Calculated properties

Crystal, Space group, System, Method, Remark, Result, expt.
Zr2PdAl3, No. 194, "(10-10) slab, t_film = 9.2 Å", HSE06, doubtful: it includes the strain energy of another functional's geometry, surface energy 1.78 J/m2, -
Sc2InN, No. 63, "(001) slab, t_film = 11.2 Å", HSE12, -, density of states within about 0.2 eV of the Fermi level 0.352 states/eV per atom, -
Tl2ReCl6, Fm-3m, "Cd substituting for Tl, 1 in 8", HSE06, not the ground state; doubtful: it includes the strain energy of another functional's geometry, substitution energy 1.81 eV, -
HfTeHI, R3m, "sheet, 2 layers", HISS+SOC, -, computed smallest direct gap 1.355 eV; hole mass (harmonic mean over directions) 0.514 m_e, -
TiRuCoAl, No. 216, "(110) slab, t_film = 4.2 Å", LDA, doubtful: it includes the strain energy of another functional's geometry, surface energy 2.65 J/m2, -
SrPbTi2O6, C2/m, "neutral Pb vacancy, 40-atom cell", HSE06, -, mean outward shift of the defect site's first shell of neighbours 0.223 Å; largest shift of a host atom 0.519 Å, -
La5Ru2Au, No. 69, "Ni(Ru), 1/8 substitution", LDA, doubtful: it includes the strain energy of another functional's geometry, substitution energy 0.18 eV, -
Cs4KH5, -, "(11-20) film, about 9 Å thick (on the ordered crystal's own axes)", HSE06, -, computed band gap 2.87 eV, -
Ni8Sb, No. 139, "(100) slab, t_film = 11.3 Å", GAM, -, density of states within about 0.2 eV of the Fermi level 1.574 states/eV per atom; spin polarisation near the Fermi level -68.97 %; largest spin moment on one atom 0.668 μB, -
Ti8Co7Ir, I4/mmm, -, r²SCAN, -, density 7.549 g/cm³; mean distance to the nearest neighbour 2.582 Å; lattice constant a 8.496 Å; lattice constant c 6.020 Å; mean distance from Ir to its 12 nearest neighbours 2.759 Å; mean distance from Co to its 12 nearest neighbours 2.734 Å, -
Fe9PtPd2, No. 164, -, r²SCAN, -, computed band gap 0.00 eV, -
La3ScNi8, No. 8, "neutral V(Ni) (site 1 of 4), 36-atom host supercell, chemical potentials taken from the elemental phases", r²SCAN, -, defect formation energy 1.23 eV, -
Ga6AlAs4Sb3, No. 8, -, HSE06, -, computed gap between filled and empty levels 0.130 eV, -
Nb2WMo, F-43m, "neutral Nb-on-Mo antisite, 32-atom cell", r²SCAN, -, mean outward shift of the defect site's first shell of neighbours 0.026 Å; largest shift of a host atom 0.026 Å, -
TaRu, No. 65, "(110) slab, t_film = 9.0 Å", HSEsol, -, computed band gap 0.00 eV, -
YTaN2O, Pmc21, "(110) surface, 12.5 Å film", PBEsol, -, computed smallest direct gap 2.357 eV, "bulk YTaN2O (alloy, Pnma): band gap = 2.1 eV (diffuse reflectance)"